DFT results

Task: estimate the hybrid DFT (HSE06) result for IrInO4 (I41md) (on the lattice of IrAlO4).
Answer: calculated band-gap energy 0.00 eV

Q: What does hybrid DFT (HSE06) give for calcium copper phosphide (CaCu2P4) (No. 139)?
A: The mean atomic volume is 18.2 Å³ per atom.

Q: What does MS-PBEl give for zinc tungsten fluoride (ZnWF6) (No. 149)?
A: The mean atomic volume is 13.2 Å³ per atom.

Q: What does DFT (r2SCAN) give for Ru2RhNiAl4 (Pmm2)?
A: The lattice parameter a is 3.009 angstrom, the b-axis length is 4.134 angstrom, the lattice parameter c is 8.298 angstrom, the calculated density is 7.590 g cm⁻³, the mean nearest-neighbour distance is 2.522 angstrom and the shortest Rh–X distance (X in the first shell) is 2.502 angstrom.

Task: estimate the r²SCAN-L result for GaAlB2N4 (No. 160).
Answer: conduction-band effective mass 0.43 m₀

Task: estimate the revTPSS result for Al2SeSCl2 (No. 2).
Answer: harmonic average of the effective mass of holes over crystal directions 1.841 m₀

Task: estimate the DD-r²SCANH result for CdCN2 (No. 166) (+4.5% shear strain between [0001] and [11-20]).
Answer: calculated band-gap energy 4.33 eV

Task: estimate the mBEEF result for intermetallic TaNiCuAl (No. 216) (on the lattice of TaIrCuAl).
Answer: N(E) within ~0.2 eV of EF 0.463 states/eV per atom, average Fermi velocity 4.538 10⁵ m/s and maximum local spin moment 0.000 μB

Q: What does GFN1-xTB (tight binding) give for CuPt-ordered InGaP2 (R3m) (+2% biaxial strain in the (10-10) plane)?
A: The E(ε) − E(0) is 7.619 meV per atom and the direction-averaged in-plane stress σip (positive for tension) is 2.487 GPa.

Q: What does optB86b-vdW give for Cd5HgSTe5 (No. 156) (remark: doubtful: it includes the strain energy of another functional's geometry)?
A: The ΔEf is -0.34 eV/atom.

Q: What does DFT-LDA give for CSi3 (Cmcm)?
A: The N(E) within ~0.2 eV of EF is 0.116 states/eV per atom.

Task: estimate the DFT (r2SCAN) result for Ba2CaSnSeS3 (Pm) (remark: doubtful).
Answer: harmonic average of the effective mass of holes over crystal directions 0.579 m₀

Task: estimate the MS0 result for intermetallic Hf6NbCr2In3 (No. 65).
Answer: ΔEf -0.13 eV/atom

Q: What does hybrid DFT (HSE06) give for ZnTi5 (P-6m2) (on the lattice of MgTi5)?
A: The calculated band-gap energy is 0.00 eV.

Task: estimate the DFT (PBEsol) result for copper gallium aluminum oxide (Cu2GaAlO4) (No. 164).
Answer: static dielectric constant 10.0

Experiment gives unstrained Ga2O3 (C2/m) a volume of 10.44 Å³/atom (273 K, diffraction).
Task: estimate the MACE-MPA-0 (machine-learned potential) result for Rh2O3(II)-type Ga2O3 (+2% uniaxial strain along [001]).
Answer: mean atomic volume 9.8 Å³ per atom

Q: What does HSE12 give for scandium gold tin germanide (Sc2Au2SnGe) (No. 115) (remark: doubtful: it includes the strain energy of another functional's geometry)?
A: The mixing energy relative to ScAuSn and ScAuGe in the F-43m structure is 15.96 meV per atom.

Task: estimate the DFT (PBEsol) result for Ca2AgInSe4 (I-42m) (remark: without LO-TO splitting).
Answer: highest-frequency Γ mode without LO–TO splitting 221 cm⁻¹

Task: estimate the DFT (PBEsol) result for intermetallic Pt2CuIn (No. 65).
Answer: min. optical phonon freq. at Γ (imag. as negative) 41.11 cm⁻¹, electron-phonon coupling constant λ 0.185 and electron mean free path λ (300 K) 19.01 nm

Task: estimate the MACE-MPA-0 (machine-learned potential) result for AlB2-type VB2 (+3% uniaxial strain along [0001], other dimensions held) (remark: without LO-TO splitting).
Answer: highest-frequency Γ mode without LO–TO splitting 888 cm⁻¹

Q: What does DFT (PBEsol) give for hafnium zirconium oxide (HfZrO4) (No. 119) (-0.75% biaxial strain in the (001) plane)?
A: The E(ε) − E(0) is 1.452 meV per atom and the direction-averaged in-plane stress σip (positive for tension) is -2.064 GPa.

Q: What does DFT (PBEsol) give for calcium silver indium sulfide (Ca2AgInS4) (No. 8)?
A: The conduction-band effective mass is 0.22 m₀.

Q: What does DFT (PBEsol) give for intermetallic SrIn5 (No. 191) (remark: without LO-TO splitting)?
A: The highest-frequency Γ mode without LO–TO splitting is 132 cm⁻¹.

Q: What does hybrid DFT (HSE06) give for AgCd2AlO4 (I-42m)?
A: The ΔEf is -1.49 eV/atom.

Task: estimate the DFT (r2SCAN) result for Ga4NP2Sb (P3m1) (-2% uniaxial strain along [1-100]).
Answer: mean ε_trans 0.565 %

Task: estimate the DFT (PBEsol) result for europium magnesium copper phosphide (Eu3Mg2Cu2P4) (No. 164) (on the lattice of Ba3Mg2Cu2P4) (remark: without LO-TO splitting).
Answer: highest-frequency Γ mode without LO–TO splitting 303 cm⁻¹

Q: What does DFT (r2SCAN) give for In2Al2PAs3 (No. 156)?
A: The min. optical phonon freq. at Γ (imag. as negative) is 38.84 cm⁻¹, the directionally averaged lattice thermal conductivity κL at room temperature is 16.61 W/(m·K), the κ_lat ⊥ c at room temperature is 19.42 W/(m·K), the lattice thermal conductivity κL along c at room temperature is 10.99 W/(m·K) and the isotopically pure lattice thermal conductivity κ_pure at room temperature, averaged over x, y and z is 16.63 W/(m·K).

Q: What does DFT (r2SCAN) give for ScLaInSn (F-43m)?
A: The N(E) within ~0.2 eV of EF is 0.946 states/eV per atom, the average Fermi velocity is 3.393 10⁵ m/s, the direction-averaged ωp is 4.009 eV and the orientation-averaged ρλ product is 17.45 10⁻¹⁶ Ω m².

Task: estimate the DFT (r2SCAN) result for SrScSb (P4/nmm) (remark: doubtful).
Answer: ab-plane electron-phonon resistivity at room temperature 113.1 μΩ-cm, phonon-limited electrical resistivity ρc at room temperature 130.7 μΩ-cm, electron-phonon coupling constant λ 0.328 and electron mean free path λ (300 K) 4.394 nm

Q: What does LAK give for Ti2InZn (P4/mmm)?
A: The calculated band-gap energy is 0.00 eV.

Task: estimate the PET-OMat-S (machine-learned potential) result for strontium copper nickel phosphide (SrCuNiP2) (No. 119).
Answer: ΔEf -0.67 eV/atom

Task: estimate the SCAN result for intermetallic NbPd2 (No. 71).
Answer: mean atomic volume 15.5 Å³ per atom